MACE-MPA-0 (machine-learned potential) gives FeGaO3 (gallium ferrite) in No. 155 a bulk elastic modulus of 138 GPa. In experiments on FeGaO3 (R3c), the bulk modulus is 223 GPa (powder, synchrotron X-ray diffraction in a diamond anvil cell). GGA-PBEsol predicts that Y3InN4 in No. 139 (remark: without LO-TO splitting) has a highest optical phonon frequency at Γ of 464 cm^-1. LDA predicts that SnGa2Te4 in I-4m2 (at 4 GPa) has an atomic volume of 26.1 Å³ per atom. r²SCAN gives Hf3N2O3 in Cmcm (-1.5% uniaxial strain along [100]) a conduction-band effective mass of 0.94 m_e. rev-vdW-DF2 predicts that SnGeSeTe in No. 31 (uniaxial [100] strain of +1.5%, laterally clamped) has a calculated direct band gap of 0.498 eV. SevenNet-l3i5 (machine-learned potential) predicts that Cs4AgF5 in No. 12 has an E_f of -2.33 eV/atom. HSE predicts that SnF2 (tin(II) fluoride) in No. 92 (-0.8% strain applied along the [100] axis) (remark: doubtful: it includes the strain energy of another functional's geometry) has a ΔE vs. the undeformed cell of -0.140 meV/atom. PET-OMat-S (machine-learned potential) predicts that Yb (ytterbium) in No. 194 has an atomic volume of 29.9 Å³ per atom. In experiments on Yb (Fm-3m), the volume is 41.28 Å³/atom (diffraction).